Simulation summary

* TlPS2Se2 [P1]: B1WC calculated Eg (direct) 2.182 eV
* Sc2Cl2I3Br [P1]: PBE0-1/3 calculated Eg (direct) 4.657 eV
* NiO2F2 [#2]: HISS calculated Eg (direct) 2.704 eV
* MgBa2B2O6 [#166]: rSCAN calculated Eg (direct) 5.588 eV
* Cu2CdSiS4 [Pmn21], -0.75% uniaxial strain along [010]: HSE06 calculated Eg (direct) 2.337 eV [measured: unstrained Cu2CdSiS4 (orthorhombic, Pmn21): band gap 2.45 eV]
* YFI2 [P63/mmc], +3% biaxial strain in the (11-20) plane, other dimensions held: HSE06+D3 calculated Eg (direct) 3.688 eV, ΔE vs. the undeformed cell 6.386 meV per atom, mean biaxial stress (tension positive) 1.168 GPa
* LiC2S2 [C2/m]: optB88-vdW calculated Eg (direct) 1.207 eV
* AlGa2BP4 [#156]: vdW-DF3-opt1 calculated Eg (direct) 0.632 eV
* CuLaSeTe [#166]: sX-LDA calculated Eg (direct) 1.507 eV
* Ba2La2S3OCl2 [#6]: B3LYP calculated Eg (direct) 3.638 eV
* 3C-SiC [F-43m], +1.5% shear strain between [110] and [001]: HSE06 calculated Eg (direct) 5.651 eV [measured: unstrained SiC (3C, F-43m): smallest direct gap 6.0 eV (298 K)]
* Ga3Ir3TiHf2Mg3 [#44], +3.6% biaxial strain in (001), no Poisson relaxation: HISS calculated Eg (direct) 1.523 eV
* MgZnS2 [P3m1], +3% uniaxial strain along [1-100]: TASK calculated Eg (direct) 3.988 eV
* cinnabar (mercury sulfide): HSE06 calculated Eg (direct) 2.533 eV [measured: band gap 2.0 eV]
* 2H-tungsten diselenide, strained +2.4% in shear between [11-20] and [1-100]: N12 calculated Eg (direct) 1.540 eV [measured: WSe2 (P63/mmc): smallest direct gap 1.69 eV (as the energy of the A exciton, extrapolated to 0 K, by reflectance contrast spectroscopy, on a flake 20 nm thick)]
* MgCsRbBrCl3 [#107], under biaxial strain of +1% in the (001) plane: DD-r2SCANH calculated Eg (direct) 7.878 eV